spinel CdFe2O4 (Fd-3m) by PBE+U -> calculated energy band gap 1.9 eV; vs measured: band gap = 2.3 eV (n-type electrode)
Th3P4-type La3Te4 by r2SCAN+rVV10 -> cohesive energy per atom 5.11 eV/atom
KF (Fm-3m) by B3LYP -> isotropic shear modulus 18.0 GPa, isotropic Young's modulus 45.3 GPa, isotropic Poisson ratio ν 0.259, elastic stiffness coefficient c11 64.4 GPa, elastic stiffness coefficient c12 14.8 GPa, elastic stiffness coefficient c13 14.8 GPa; vs measured: shear modulus = 16.4 GPa (single crystal, Voigt-Reuss-Hill average of single-crystal constants), Young's modulus = 41 GPa, Poisson's ratio = 0.275 (isotropic average of measured elastic constants), C11 = 65.6 GPa (NaCl structure, single crystal, 298 K, adiabatic, ultrasonic), C12 = 15.2 GPa (single crystal, 300 K)
cubic BaF2 by LAK -> atomic volume 20 A^3/atom; vs measured: volume = 19.86 Å³/atom (diffraction)
Ba2GaSe4 (P21/c) by vdW-DF2 -> atomic volume 34 A^3/atom
TlGaTe2 (I4/mcm) by revPBE -> ΔE_f -0.4 eV/atom
rocksalt CoO (Fm-3m) by r2SCAN+D4 -> atomic volume 9 A^3/atom; vs measured: volume = 9.65 Å³/atom (diffraction)
SrMgF4 (P2_1) by rVV10 -> atomic volume 14 A^3/atom; vs measured: volume = 13.31 Å³/atom (298 K, diffraction)
Na3Sn2ClF6 (R-3c), r²SCAN-relaxed geometry by TASK -> calculated energy band gap 4.8 eV; vs measured: optical gap = 3.88 eV (UV-vis-NIR diffuse reflectance edge)
lawrencite (FeCl2) by r2SCAN+D4 -> calculated minimum direct energy gap 0.78 eV
Tl2Cu2SnS4 (Ibam) by DFT-r2SCAN -> cohesive energy per atom 3.40 eV/atom
zincblende AlP (F-43m) by r2SCAN0 (remark: of the electrons alone, at long wavelengths) -> refractive index 2.61, Δn 0.000; vs measured: refractive index = 3 (zincblende, 298 K)